With r²SCAN0, we obtain for substitutional Mn on the Zn site (MnZn) (6-fold site) in hexagonal Zn₂Mo₃O₈ [P6₃mc] (1 of 4 replaced) (remark: doubtful: this method may have relaxed the cell to another structure than the given one) a theoretical maximum gap around the Fermi energy of 2.586 eV and a theoretical E_LUMO − E_HOMO of 2.586 eV. In experiments on undoped Zn2Mo3O8 (polar hexagonal A2Mo3O8 (kamiokite type), P63mc), the band gap is 1.75 eV (single crystal, optical transmittance). Calculations on F substituting for N in pyrite-type PdN2 [Pa-3] (1 in 32) with r²SCAN+D3(BJ) (remark: doubtful: the moment doesn't fit the electron count, so bands are partly filled on this k-mesh) yield a total magnetic moment per cell of 1.832 μ_B and a max. atomic spin moment ms of 0.808 μ_B. Calculations on Sc2PBi [R-3m] with PET-OMAD-S (machine-learned potential) yield a Voigt–Reuss–Hill shear modulus of 27.25 GPa, a Hill Young's modulus EH of 73.18 GPa, a c11 of 107.7 GPa, a c12 of 49.20 GPa, a c13 of 72.32 GPa and a c33 of 99.12 GPa. With r²SCAN+SOC, we obtain for a neutral Y monovacancy (VY) (site 2 of 3) in orthorhombic Y₅Ir₂Pb [Fmmm] (supercell size: 32 atoms) a N(E) within ~0.4 eV of EF of 0.809 states/eV per atom. With HSE06, we obtain for substitutional P on the N site (PN) (6-fold site) in hexagonal SrHf₃N₄ [P6₃/mmc] (1 of 24 replaced) a N(E) within ~0.4 eV of EF of 0.199 states/eV per atom. Calculations on monoclinic Ag₂V₂TiS₆ [C2/m] with PET-MAD-S 1.6 (machine-learned potential) (remark: without LO-TO splitting) yield a maximum zone-center phonon frequency (no LO-TO splitting) of 457 1/cm. Calculations on the (001) surface of ScAgTe2 [P-421m] (4.6 Å film) with r²SCAN+D3(BJ) yield an IP of 5.91 eV. With LDA, we obtain for a neutral Sc monovacancy (VSc) in tetragonal K₂Sc₂Bi₂Se [I4/mmm] (supercell size: 35 atoms) (remark: doubtful: the cell, or its vacuum, may be too small for this result) a N(E) within ~0.4 eV of EF of 0.320 states/eV per atom. Calculations on the (100) monoclinic MgSbSe₂I surface [C2/m] (19.8 Å thin film) with rSCAN yield a theoretical electronic band gap of 1.14 eV. With optB88-vdW, we obtain for the (112̄0) rhombohedral CoPt₃ surface [R3̄m] (8.2 Å thin film) a WF of 5.15 eV. Calculations on P substituting for O (5-fold site) in BaPbO3 [Imma] (1 in 18) with HSE06 yield a theoretical maximum gap around the Fermi energy of 0.532 eV, a theoretical E_LUMO − E_HOMO of 0.532 eV, a total magnetic moment per cell of 1 μ_B and a max. atomic spin moment ms of 0.568 μ_B. With r2SCAN, we obtain for substitutional Pb on the Tl site (PbTl) in hexagonal TlBr (thallium bromide) [P6₃/mmc] (1 of 18 replaced) (remark: doubtful) a ΔE_sub of 1.27 eV. With LAK, we obtain for substitutional Br on the O site (Br_O) in rutile vanadium dioxide [P4₂/mnm] (1 of 16 replaced) a N(E) within ~0.4 eV of EF of 0.160 states/eV per atom, a degree of spin polarisation around EF of 99.43 %, a total magnetic moment per cell of 9 μ_B and a max. atomic spin moment ms of 1.329 μ_B. Calculations on the (010) surface of Ru5Pt2 [Immm] (3.8 Å film) with vdW-DF yield a N(E) within ~0.2 eV of EF of 1.686 states/eV per atom. Calculations on substitutional Ag on the Ir site (AgIr) in Cu3Au-type TaIr₃ (1 of 24 replaced) with PBEsol yield a N(E) within ~0.4 eV of EF of 0.400 states/eV per atom. With LDA, we obtain for substitutional Zn on the Ir site (ZnIr) in D019 WIr₃ [P6₃/mmc] (1 of 18 replaced) a N(E) within ~0.4 eV of EF of 0.585 states/eV per atom.